First-principles data

ordered Hf₀.₇₅Ti₀.₂₅N [R3̄m] / r2SCAN / V/N: 11.1 Å3/atom
W₂VTi [Fm3̄m] / r2SCAN / V/N: 15.1 Å3/atom
BaAlBO₃F₂ [P6₃/m] / r²SCAN+rVV10 / V/N: 11.9 Å3/atom [measured: volume = 12.12 Å³/atom (diffraction)]
NaGeBO4 [I-4] / r2SCAN / V/N: 11.4 Å3/atom
LiGeF₅ [C2/c] / r2SCAN / V/N: 12.2 Å3/atom
Fe3Ga3Si2 [P-1] / r2SCAN / V/N: 12.8 Å3/atom
Ti₄N [C2/m] / r2SCAN / V/N: 14.5 Å3/atom
Ni₅Na₄O₁₀ [P1̄] / r²SCAN+U / V/N: 10.2 Å3/atom
K₃OCl [Pnma] / r2SCAN / V/N: 26.7 Å3/atom
Ca₂O₂F₂ [C2/m] / r²SCAN+rVV10 / V/N: 12.9 Å3/atom
trirutile VTa₂O₆ / r2SCAN / V/N: 11.5 Å3/atom [measured: volume = 11.05 Å³/atom (diffraction)]
ReAlGe [P4/nmm] / r2SCAN / V/N: 14.3 Å3/atom
Ge₅Te₆ [C2/m], treated as non-magnetic / r²SCAN+D4 / V/N: 27.0 Å3/atom
RhLa₂Ge₃ [P6/mmm] / r2SCAN / V/N: 22.9 Å3/atom
Ga₂Ir₃Nd [P6/mmm] / r2SCAN / V/N: 17.4 Å3/atom
Fe₃O₈ [R3̄m] / r²SCAN+U / V/N: 10.8 Å3/atom
sodalite-type Al₆Sr₄O₁₂S / r2SCAN / V/N: 17.3 Å3/atom
Ni₇As [Fm3̄m] / r2SCAN / V/N: 10.9 Å3/atom
GaFe₇ [I4/mmm] / r2SCAN / V/N: 11.9 Å3/atom
barium monoferrite (BaFe2S4) [I4/m] / r2SCAN / V/N: 23.0 Å3/atom
Be₂MgP₂ [P3̄m1] / r2SCAN / V/N: 14.3 Å3/atom
Ta₃Cs₂Br₉ [C2/m] / r2SCAN / V/N: 34.2 Å3/atom
ordered MgSe₀.₈S₀.₂ [I4̄] / r2SCAN / V/N: 25.5 Å3/atom
MgAgAs-type PtTiGe / r2SCAN / V/N: 17.5 Å3/atom